## thallium nickel fluoride TlNi8F24 in #200
DFT-r2SCAN results
magnetic moment: 0.33 μB/atom

## TaNiIr intermetallic in #62, (1 1 2) face, spin-paired calculation
DFT-r2SCAN results
work function: 4.26 eV

## YCo2Si2 in I4/mmm, (001) surface, no spin
DFT-PBEsol results
work function: 2.82 eV

## Ru2Ga2Ge6Te3 in #187
DFT-r2SCAN results
shear modulus: 39 GPa
Young's modulus: 101 GPa

## NaBiTeSe in #216
strained cells' stresses (r2SCAN+rVV10) results
longitudinal modulus, as AMSET was given it: 69 GPa

## strontium copper oxide SrCu2O3 in #65
HSE06, on the structure from r2SCAN+U results
electronic permittivity: 4.60

## molybdenum trioxide in #173, wavelength: 193
HSE06 with independent particles results
absorption coefficient at 193 nm on HSE06's bands: 116.30 per μm
electronic permittivity by independent particles on HSE06's bands: 5.63
Abbe number on HSE06's bands: 15.6
measured: MoO3 (Pnma): electronic permittivity 5.31

## lanthanum bismuth bromide LaBiBr6 in #174
DFT-r2SCAN results
shear modulus: 8 GPa
Young's modulus: 22 GPa

## MgVSiO4 in Imma, temperature: 300
Boltzmann equation in r2SCAN+U results
remark: without scattering by spins
mean lattice thermal conductivity in r2SCAN+U at 300 K: 26.8 W/(m K)
lattice thermal conductivity in its worst direction at 300 K by the Boltzmann equation in r2SCAN+U: 23.46 W/(m K)
ratio of the best direction's lattice thermal conductivity to the worst's at 300 K by the Boltzmann equation in r2SCAN+U: 1.21

## ThTc2SiC (1 1 2) surface in #63
DFT-r2SCAN results
work function: 3.80 eV

## CdTe3 in C2/c
r2SCAN+rVV10 results
formation energy: -0.19 eV/atom

## CuPd3O4 in Pmna, temperature: 300
Boltzmann equation in PET-OMat, on a structure that the potential relaxed and DFT didn't results
remark: without scattering by spins
lattice thermal conductivity along b at 300 K by the Boltzmann equation in a learned potential: 27.94 W/(m K)
lattice thermal conductivity along c at 300 K by the Boltzmann equation in a learned potential: 36.64 W/(m K)

## Zr6TiN6H2 in #160
DFT-r2SCAN results
magnetic moment: 0.00 μB/atom

## tantalum nitride Ta2N3 in #115
r2SCAN+rVV10, from the optical spectrum results
plasma energy of the free electrons: 4.05 eV

## calcium bismuth niobium oxide Ca2BiNbO6 in #14
DFT-r2SCAN results
volume: 13.6 Å³/atom

## aluminum chromium zirconium nitride AlCrZr12N16 in #123, (0 0 1) face
DFT-r2SCAN results
surface energy: 1.45 J/m2

## barium bismuth iridium oxide Ba2BiIrO6 in #12
DFT-r2SCAN results
formation energy: -1.90 eV/atom

## Na14Cu7Ti5Sn2O28 in C2/m
r2SCAN+U results
remark: the magnetic order is undecided
largest atomic moment: 0.69 μB
magnetisation: 0.13 T
lead of parallel spins over the best other order: 0.0 meV per magnetic atom

## delafossite CuRhO2
r2SCAN+U results
volume: 11.7 Å³/atom
measured: volume 11.71 Å³/atom (diffraction)

## Fe2Al2SiB6 (0 8 1) surface in #65
DFT-PBEsol results
surface energy: 1.63 J/m2

## Ba5Sn3 intermetallic in #140
DFT-r2SCAN results
theoretical band gap: 0.00 eV

## V2B2N2(BF4)F3 in #188
r2SCAN+U+rVV10 results
density: 2.73 g/cm³
energy above competing phases: 33 meV/atom

## chromium cadmium aluminum antimonide CrCd3Al28Sb32 in #215
r2SCAN+rVV10 results
mean linear thermal expansion at 300 K in the full quasi-harmonic approximation by r2SCAN: 4.4 10⁻⁶/K
share of the positive part of the expansion at 300 K that modes with a negative Grüneisen parameter cancel, by r2SCAN with dispersion forces: 36 %

## Li2BeGeS4 in #82
DFT-r2SCAN results
shear modulus: 27 GPa
Young's modulus: 69 GPa

## scandium molybdenum oxide Sc2MoO6 in #13
r2SCAN+U results
volume: 10.8 Å³/atom

## orthorhombic ZnSiN2 in Pna21
DFT-HSE06 results
theoretical band gap: 4.82 eV

## scandium hafnium nitride Sc2Hf5N8 in #139, wavelength: 633, thickness: 10
DFT-PBEsol results
contrast of the reflectance between polarisations at 633 nm: 17 points
mean absorption of a small sphere in water from 400 to 700 nm: 8.5 μm² per μm³
mean absorption of a small sphere in water from 700 to 1350 nm: 24.6 μm² per μm³
mean ε2 of the transitions between bands from 800 to 2500 nm: 1.2

## AgPa3N4S2 in P-3m1
DFT-HSE06 results
magnetic moment: 0.00 μB/atom

## Fe4CoNi2 in R-3m
DFT-r2SCAN results
largest atomic moment: 3.05 μB
magnetisation: 2.17 T
size of the spin polarisation at Fermi level: 69 %
lead of parallel spins over the best other order: 137 meV per magnetic atom

## ordered Cd0.5Zn0.5As in #29
r2SCAN+rVV10 results
volume: 21.3 Å³/atom

## NaCa2BiTi4O12 in #6
r2SCANh, of the electrons alone, at long wavelengths results
birefringence: 0.081
refractive index: 2.240

## BaSr7Ga4Nb4O24 (11-20) surface in #156
DFT-r2SCAN results
surface energy: 1.16 J/m2